DFT results

Experiment gives TiNiSb (F-43m) a volume of 16.92 Å³/atom (diffraction). half-Heusler TiNiSb was studied in r²SCAN+D4, where its atomic volume equals 17.1 Å³ per atom.
Within r²SCAN, hexagonal lanthanum(III) oxide in P-3m1 is found to have a shear modulus (isotropic average) of 42.7 GPa, an aggregate Young's modulus of 115 GPa, a Poisson's ratio of a randomly oriented polycrystal of 0.343, a C11 of 212 GPa, a C12 of 127 GPa and a C13 of 85.1 GPa.
Experimentally, TlCuSe2 (I-42d) has a = 5.844, c = 11.65 Å (chalcopyrite, 298 K, low-temperature form). chalcopyrite TlCuSe2 was studied in HSE06, where its a equals 5.883 angstrom and its lattice parameter c equals 11.912 angstrom.
Within BEEF-vdW, filled skutterudite LaRu4P12 is found to have a net magnetic moment μ of 0.00 Bohr magnetons per atom.